DFT results

Task: estimate the r²SCAN result for Fe5Pd (space group P-3m1).
Answer: shear modulus μ 72 GPa and modulus of elasticity 191 GPa

Task: estimate the r²SCAN result for trigonal Cs₃H₃I₂Si (space group P3m1).
Answer: shear modulus μ 6 GPa and modulus of elasticity 15 GPa

Task: estimate the r2SCAN+U result for Ni2MnO4 (space group Imma).
Answer: shear modulus μ 80 GPa and modulus of elasticity 202 GPa

Task: estimate the r²SCAN result for Sc11ZrCo7B16 (space group P6/mmm).
Answer: shear modulus μ 87 GPa and modulus of elasticity 223 GPa

Q: What does r2SCAN+U give for monoclinic Br₅Cs₂FFeRb (space group Cm)?
A: The shear modulus μ is 7 GPa and the modulus of elasticity is 18 GPa.

Q: What does GGA-PBEsol give for tetragonal LaNa₂Se (space group P4/nmm)?
A: The shear modulus μ is 10 GPa and the modulus of elasticity is 25 GPa.

Task: estimate the r²SCAN result for layered perovskite distrontium ruthenate (space group I4/mmm).
Answer: shear modulus μ 78.1 GPa and modulus of elasticity 199 GPa
Experiment gives it a shear modulus of 66.8 GPa (a Voigt average, at room temperature, from the elastic constants, on a single crystal).

Q: What does r2SCAN+U give for rhombohedral Ba₅Mn₃O₁₅Os₂ (space group R-3m)?
A: The shear modulus μ is 54 GPa and the modulus of elasticity is 139 GPa.

Task: estimate the r²SCAN result for tetragonal Cu₂O₅Y₂ (space group I4₁/amd).
Answer: shear modulus μ 48 GPa and modulus of elasticity 129 GPa

Q: What does r²SCAN give for MoAl12 (space group Im-3)?
A: The shear modulus μ is 65.4 GPa and the modulus of elasticity is 160 GPa.

Task: estimate the r²SCAN result for tetragonal Cs₂CuF₆ (space group I4/mmm).
Answer: shear modulus μ 7 GPa and modulus of elasticity 18 GPa

Q: What does r²SCAN give for rhombohedral Hf₇Mg₃N₁₄Na₃Ta (space group R3)?
A: The shear modulus μ is 138 GPa and the modulus of elasticity is 330 GPa.

Q: What does r²SCAN give for rhombohedral Fe₉Ga₄Sc₂Si₂ (space group R-3m)?
A: The shear modulus μ is 63 GPa and the modulus of elasticity is 164 GPa.

Q: What does r2SCAN+rVV10 give for orthorhombic rubidium cyanate (space group Pbcm)?
A: The shear modulus μ is 12 GPa and the modulus of elasticity is 31 GPa.

Q: What does r²SCAN give for trigonal Fe₄N₄Na (space group P-3m1)?
A: The shear modulus μ is 49 GPa and the modulus of elasticity is 130 GPa.

Task: estimate the r²SCAN result for cubic BiLiRhSc (space group F-43m).
Answer: shear modulus μ 44 GPa and modulus of elasticity 115 GPa

Task: estimate the r²SCAN result for monoclinic H₄Hf₃O₄ (space group P2₁/m).
Answer: shear modulus μ 105 GPa and modulus of elasticity 269 GPa

Task: estimate the r2SCAN+U result for trigonal Ba₄LiMnO₁₂W₂ (space group P3m1).
Answer: shear modulus μ 50 GPa and modulus of elasticity 127 GPa

Q: What does r2SCAN+rVV10 give for CsBa3PbBi (space group Pmc21)?
A: The shear modulus μ is 9 GPa and the modulus of elasticity is 22 GPa.

Q: What does r²SCAN give for λ-Fe₂W?
A: The shear modulus μ is 120 GPa and the modulus of elasticity is 307 GPa.

Task: estimate the r2SCAN+rVV10 result for triclinic CsS₁₀Sn₄Y (space group P-1).
Answer: shear modulus μ 16 GPa and modulus of elasticity 41 GPa

Q: What does r2SCAN+rVV10 give for rock-salt tin antimonide (space group Fm-3m)?
A: The shear modulus μ is 33 GPa and the modulus of elasticity is 83 GPa.

Q: What does r2SCAN+rVV10 give for ScMgPS (space group Pnma)?
A: The shear modulus μ is 51 GPa and the modulus of elasticity is 127 GPa.

Task: estimate the r²SCAN result for tetragonal lithium metaborate (space group P4₁2₁2).
Answer: shear modulus μ 115 GPa and modulus of elasticity 281 GPa